monoclinic AlAs4BGa2 (space group Pm) | PET-OMat-S (machine-learned potential) | volume: 21.0 A^3/atom
tetragonal Cl6Cs2PbSn (space group P4/mmm) | PBE | volume: 35.8 A^3/atom
cubic CSi7 (space group P-43m), -1.5% biaxial strain in the (001) plane | MS2 | volume: 16.9 A^3/atom
tetragonal Si2TaTi (space group P4/mmm) | LDA | volume: 15.9 A^3/atom
GeSi2 (space group C2/c), -1.2% biaxial strain in the (001) plane | PET-OMAD-S (machine-learned potential) | volume: 20.4 A^3/atom
trigonal Bi2GeSb2Te7 (space group P3m1), -3% biaxial strain in the (0001) plane | rev-vdW-DF2 | volume: 31.6 A^3/atom
trigonal N3NbZr2 (space group P-3m1) | PBEsol | volume: 11.3 A^3/atom
normal spinel Ga2MnO4 | r2SCAN | volume: 10.9 A^3/atom
Cs4TlVP4 (space group I222) | LDA | volume: 32.3 A^3/atom
2H-AsIn, -1.5% biaxial strain in the (0001) plane | PBE | volume: 28.8 A^3/atom; vs observed: unstrained AsIn (F-43m): volume 27.79 Å³/atom (diffraction)
rhombohedral Ba2Ge3O12Zr2 (space group R-3) | PBEsol | volume: 12.1 A^3/atom
tetragonal AgAl4Cu11 (space group P-4m2), at 3 GPa | MACE-MPA-0 (machine-learned potential) | volume: 12.6 A^3/atom
monoclinic ordered Pt2Ge0.25Si0.75 (space group P2/m) | PET-OMAD-S (machine-learned potential) | volume: 15.6 A^3/atom
orthorhombic BN (space group Fmm2), +1.2% biaxial strain in the (010) plane | rev-vdW-DF2 | volume: 9.2 A^3/atom; vs observed: unstrained BN (F-43m): volume 5.91 Å³/atom (diffraction)
orthorhombic CoCu4IrMoW (space group Amm2) | PBEsol | volume: 12.7 A^3/atom
monoclinic ordered CuAlSe1.5Te0.5 (space group C2), +0.8% uniaxial strain along [100] | PBE | volume: 23.7 A^3/atom
cubic GaN, at 4.5 GPa | Stillinger-Weber (force field) | volume: 11.2 A^3/atom; vs observed: GaN (P63mc) at ambient pressure: volume 11.52 Å³/atom (diffraction)
tetragonal AlCd7 (space group P4/mmm) | PBE | volume: 21.5 A^3/atom
monoclinic NiO4W (space group P2/c) | PBEsol | volume: 10.4 A^3/atom; vs observed: volume 10.65 Å³/atom (diffraction)
tetragonal CNNbZr (space group P4/mmm), -1% uniaxial strain along [100] | MACE-MPA-0 (machine-learned potential) | volume: 11.7 A^3/atom
tetragonal ordered In0.5Al0.5Sb (space group P-4m2) | BLYP | volume: 35.0 A^3/atom
tetragonal Co2KSe2 (space group I4/mmm), at 1.5 GPa | RPBE (remark: doubtful: it relaxed to a cell whose proportions differ from the given one's by over 8%) | volume: 20.8 A^3/atom
CrW2CN2 (space group Amm2) | PET-OMat-S (machine-learned potential) | volume: 9.7 A^3/atom
orthorhombic MoNbO8V2 (space group Pmmm) | PBE | volume: 11.0 A^3/atom
CuPt-ordered InAs0.5Sb0.5, +0.5% biaxial strain in the (10-10) plane | PBEsol | volume: 31.6 A^3/atom
orthorhombic Li2O2Pd (space group Immm) | r2SCAN | volume: 10.3 A^3/atom; vs observed: volume 10.41 Å³/atom (diffraction)
rhombohedral NbO4Zr (space group R-3m), -2.25% uniaxial strain along [11-20] | PBEsol | volume: 10.4 A^3/atom
Ba2AlTaO6 (space group Fm-3m) | MACE-MPA-0 (machine-learned potential) | volume: 13.0 A^3/atom
rhombohedral ordered ZnS0.4Se0.4Te0.2 (space group R3m), +0.8% biaxial strain in the (0001) plane | Stillinger-Weber (force field) | volume: 23.1 A^3/atom
monoclinic LaO4Ta (space group C2/m) | AM05 | volume: 16.6 A^3/atom; vs observed: LaO4Ta (Cmc21): volume 13.70 Å³/atom (diffraction)
Bh CoPt (space group P-6m2) | PET-OMat-S (machine-learned potential) | volume: 13.6 A^3/atom; vs observed: CoPt (P4/mmm): volume 13.34 Å³/atom (diffraction)
rhombohedral Al3N7Sc4 (space group R-3m) | PBEsol | volume: 10.0 A^3/atom